| Formula | Symmetry | Case | Method | Remark | Result | experiment |
|---|---|---|---|---|---|---|
| In3Ga5N4As4 | P3m1 | - | PBE | - | a 3.752 angstrom; c 25.13 angstrom; mass per unit volume 5.684 g/cc; mean nearest-neighbour (NN) spacing 2.232 angstrom; minimum distance from In to its nearest neighbors 2.169 angstrom; maximum first-shell In–neighbour separation r_max 2.617 angstrom | - |
| tetragonal lead titanate | P4mm, tetragonal | - | PBE | doubtful: it includes the strain energy of another functional's geometry | ΔE (vs. Pm-3m phase) -32.28 meV atom⁻¹ | - |
| ZnHg2CdTe4 | Pmm2, orthorhombic | - | Stillinger-Weber (force field) | - | modulus of rigidity (Hill average) 16.98 GPa; aggregate Young's modulus Y (VRH) 45.23 GPa; Poisson's ratio from the Hill-averaged bulk and shear moduli 0.332; longitudinal sound speed in the polycrystalline material 3.105 km/s; polycrystalline transverse sound velocity 1.559 km/s; Θ_D (elastic) 163.3 K | - |
| rock-salt zirconium nitride | Fm-3m, cubic | - | LAK | - | single-crystal elastic constant C44 123.6 GPa; Poisson's ratio from the Hill-averaged bulk and shear moduli 0.247; longitudinal sound speed in the polycrystalline material 8.016 km/s; polycrystalline transverse sound velocity 4.643 km/s; Θ_D (elastic) 663.5 K | C44 138 GPa (rock salt), Poisson's ratio 0.25, Debye temperature 515 K (B1, calorimetric, computed per mole of metal atoms only, low-temperature specific heat) |
| TiSnPb2O6 | Pmm2, orthorhombic | - | HSE06 | - | calculated lowest direct band-gap energy E_dir 3.415 eV | - |
| HfSSe | P3m1 | - | B3PW91 | - | calculated energy band gap 1.79 eV | - |
| bismuth antimonate | P21/c, monoclinic | - | PBEsol | - | calculated energy band gap 1.52 eV | - |
| gadolinium cuprate | I4/mmm, tetragonal | - | PBE | - | volume 13.1 Å³ per atom | volume 12.75 Å³/atom (diffraction) |
| AlB6N4Sb3 | Cm, monoclinic | - | PBEsol | - | ΔE_f -0.37 eV/atom | - |
| Al3PN2 | Cmc21 | -3% uniaxial strain along [001] | PBE | - | maximum first-shell N–neighbour separation r_max 1.957 angstrom; average transverse strain 0.689 % | - |
| CSi2O6 | C222, orthorhombic | - | PW91 | doubtful | hole effective mass m_h* harmonically averaged over directions 2.463 m_e | - |
| GaAlIn2O6 | Cm, monoclinic | -3% biaxial strain in the (100) plane | PBE+D3(BJ) | - | calculated lowest direct band-gap energy E_dir 2.396 eV | - |
| GaAlN2 | R3m | on the lattice of InAlN2 | LDA | - | mean nearest-neighbour (NN) spacing 2.004 angstrom; average nearest-neighbor distance at the 4-coordinate Ga site 2.036 angstrom | - |
| ordered W0.5Mo0.5N | P-6m2, hexagonal | +2.4% biaxial strain in the (0001) plane | SCAN | - | calculated energy band gap 0.00 eV | - |
| B4 magnesium oxide | - | - | rSCAN | - | volume 11.8 Å³ per atom | MgO (Fm-3m): volume 9.34 Å³/atom (diffraction) |
| spinel Ni2MgO4 | - | - | PBEsol | - | maximum atom-resolved spin moment 0.747 Bohr magnetons | - |
| ScLi2AsS4 | C2/m, monoclinic | - | MS2 | - | electron effective mass 1.02 m_e | - |
| BiAgGe2P4 | I-4, tetragonal | - | PBEsol+D3(BJ) | - | electronic density of states near the Fermi level (within about 0.2 eV) 0.161 states/eV per atom | - |
| niobium monohydride | I4/mmm, tetragonal | -1.5% biaxial strain in the (001) plane | PBEsol | - | wavenumber of the lowest-lying optical phonon at the Brillouin zone centre (negative if imaginary) 493.6 cm-1 | - |
| Sn4GeSeTe4 | R3m | +2.4% biaxial strain in the (0001) plane | PET-OMAD-S (machine-learned potential) | - | volume 29.4 Å³ per atom | - |
| CsLiSO | P3m1 | on the lattice of RbLiSO | PBE+SOC | doubtful | hole effective mass m_h* harmonically averaged over directions 4.401 m_e | - |
| BN | F-43m | - | PBE | - | Poisson's ratio from the Hill-averaged bulk and shear moduli 0.119; Vickers hardness (empirical model) 57.75 GPa; longitudinal sound speed in the polycrystalline material 15.97 km/s; polycrystalline transverse sound velocity 10.50 km/s; Θ_D (elastic) 1891 K | Poisson's ratio 0.12 (cubic, polycrystal, 298 K), Knoop hardness 48 GPa (cubic, single crystal), longitudinal speed of sound 16000 m/s (zinc blende, orientational average, inelastic X-ray scattering), transverse speed of sound 11200 m/s (zinc blende, orientational average, inelastic X-ray scattering), Debye temperature 1860 K (calorimetric, T→0 limit from published cryogenic heat capacities) |
| cristobalite-type aluminum phosphate | I-4, tetragonal | - | PET-OMat-S (machine-learned potential) | - | volume 16.1 Å³ per atom | AlPO4 (P3121): volume 12.89 Å³/atom (diffraction) |
| Bi3Te2Se | P3m1 | -1.5% uniaxial strain along [1-100] | HSE06 | doubtful: the step to a band edge, which was taken from another method's bands, may not hold here | calculated energy band gap 0.35 eV | - |